## Sr2SnSe3F2 [Pnma]
r2SCAN results
average volume per atom: 23.0 Å^3/atom
experiment: volume 22.67 Å³/atom (diffraction)